Simulation summary

Ti (space group P6/mmm) by DFT (PBEsol) => cell volume per atom 16.5 Å³/atom [expt.: Ti (P63/mmc): volume = 17.66 Å³/atom (diffraction)]
ordered Mg0.5Zn0.5O (space group #156) by r2SCAN meta-GGA => cell volume per atom 11.8 Å³/atom
Cd2AsCl (space group P3m1), at 3 GPa by PET-OMat-S (machine-learned potential) => cell volume per atom 26.2 Å³/atom
Cs2CuFeF6 (space group P-3m1) by PBE+U => cell volume per atom 19.4 Å³/atom
In (space group Pm-3m) by PET-OMAD-S (machine-learned potential) => cell volume per atom 27.4 Å³/atom [expt.: In (I4/mmm): volume = 25.49 Å³/atom (diffraction)]
PbSbS2Br (space group #12), uniaxial strain ε = +1% along [100] by r2SCAN+rVV10 => cell volume per atom 28.3 Å³/atom
AlCu3 (space group #123), uniaxial strain ε = -3% along [001] by EAM (force field) => cell volume per atom 11.9 Å³/atom
V2O2Se (space group I4/mmm) by DFT (PBEsol) => cell volume per atom 12.2 Å³/atom